When GaRh3O6 (space group R3) is calculated with HSE, the calculated bandgap energy is 3.0 eV.

When cubic Zr2Sc6CN6 (space group Fm-3m) is calculated with r²SCAN, the average volume per atom is 13 Å3/atom.

We ran DFT-LDA on monoclinic MnB4 (manganese tetraboride) (space group P2_1/c) and found that its net magnetization is 0.0 μB per atom.

When the (010) facet of triclinic Al4MgTe7 (space group P1) is calculated with r²SCAN, the specific surface energy is 0.4 J/m^2.

When LiTaIr2 (space group Fm-3m) is calculated with r²SCAN, the net magnetization is 0.0 μB per atom.

When NiGa2O4 (space group Imma) is calculated with r²SCAN+U, the calculated lowest direct bandgap is 2.05 eV. Measurements on NiGa2O4 (alloy, Fd-3m) find a band gap of 3.8 eV (film, spectroscopic ellipsometry).

When monoclinic V3CrAl2O12 (space group C2/m) is calculated with r²SCAN+U (remark: the magnetic order is undecided), the net magnetization is 0.2 μB per atom.

When orthorhombic Hf2YbBaO6 (space group Pmn2_1) (temperature: 300) is calculated with r²SCAN, the lattice contribution to the thermal conductivity at 300 K, maximized over direction (Boltzmann equation, r2SCAN functional) is 4.00 W m-1 K-1, the isotopically pure average lattice thermal conductivity at 300 K (r2SCAN, BTE) is 3.83 W m-1 K-1, the four-phonon contribution to the total scattering rate of heat-carrying phonons at 300 K (BTE, r2SCAN) is 5.8 %, the mean free path above which phonons carry half of the heat at 300 K (Boltzmann transport, r²SCAN) is 37.0 nm, the κL along a at 300 K (BTE, r2SCAN) is 4.00 W m-1 K-1 and the phonon thermal conductivity along b at 300 K from r²SCAN Boltzmann transport calculations is 3.79 W m-1 K-1.

We ran r²SCAN on tetragonal Al2Zn2La (space group I4/mmm) (nonmagnetic calculation) and found that its formation enthalpy is -0.5 eV atom⁻¹.

When K6NaGeVO8 (space group P21) (temperature: 300) is calculated with Boltzmann equation in PET-MAD, on a structure that the potential relaxed and DFT didn't, the proportion of lattice thermal conductivity due to interband phonon tunnelling at 300 K (Boltzmann transport, machine-learned interatomic potential) is 59.74 %, the four-phonon scattering rate normalized to the total rate for heat-carrying phonons at 300 K (BTE with MLP force constants) is 13.6 %, the phonon MFP at 50% of cumulative κL at 300 K from the Boltzmann transport equation with an MLIP is 5.3 nm, the κ_lat (a axis, 300 K, MLIP-BTE) is 0.59 W m-1 K-1, the lattice contribution to the thermal conductivity along b at 300 K (Boltzmann transport, ML interatomic potential) is 0.79 W m-1 K-1 and the phonon thermal conductivity along the c axis at 300 K from the BTE with an ML potential is 0.65 W m-1 K-1.

We ran r²SCAN on cubic Al5Co4Fe4Si3 (space group P-43m) and found that its lowest plasma frequency ωp along any direction is 3.74 eV, its free-carrier plasma frequency along the direction where it is highest is 3.74 eV, its ωp,a is 3.74 eV, its ħω_p,b is 3.74 eV, its plasma energy along the c direction is 3.74 eV and its √⟨v_F²⟩ is 6.74 10⁵ m/s.

We ran G0W0 from r²SCAN on orthorhombic Mg2LiGeO3N (space group Pmn2_1) and found that its electron energy at the onset of rapid impact ionization from G0W0 is 12.0 eV, its one-shot GW band gap adopted for the impact-ionization rate calculation is 5.30 eV, its onset energy of fast impact ionization for holes (G0W0) is 13.1 eV and its G0W0 electron lifetime at 15 eV above the CBM is 2.54 fs.

When monoclinic ordered Mg0.25Zn0.75Sb (space group P2_1) is calculated with r²SCAN, the net magnetization is 0.0 μB per atom.

When tetragonal MnLiN2 (space group I-42d) is calculated with r²SCAN, the bulk elastic modulus is 98 GPa.

We ran r²SCANh on monoclinic Ga2GeSi2As2Se2 (space group P2_1) (remark: without LO-TO splitting) and found that its highest phonon wavenumber at q = 0 (without LO–TO splitting) is 421 cm^-1.

When the (310) facet of cubic Co8La3 (space group Im-3m) is calculated with r²SCAN, the WF is 2.7 eV.